Benchmark for CoTiO3 (R-3)

Néel temperature: lab: 38 K (from the dielectric permittivity, on a single crystal) | calculated: r2SCAN+U 36 K
Lattice constant c: lab: 13.918 Å (ilmenite type, 298 K, X-ray diffraction); 13.92 Å (diffraction); 13.961 Å (ilmenite); 13.908 Å (ilmenite, 150 K, neutron powder diffraction) | calculated: PBEsol 13.81 Å; RPBE 14.16 Å; r2SCAN+rVV10 13.77 Å; B3LYP 14.06 Å; optB88-vdW 13.92 Å; AM05 13.83 Å; PBE 14 Å; LDA 13.12 Å; PBE0 13.89 Å; r2SCAN 13.83 Å; LAK 14.01 Å; PBE+U 14.02 Å; revPBE 14.12 Å; HSE06 13.9 Å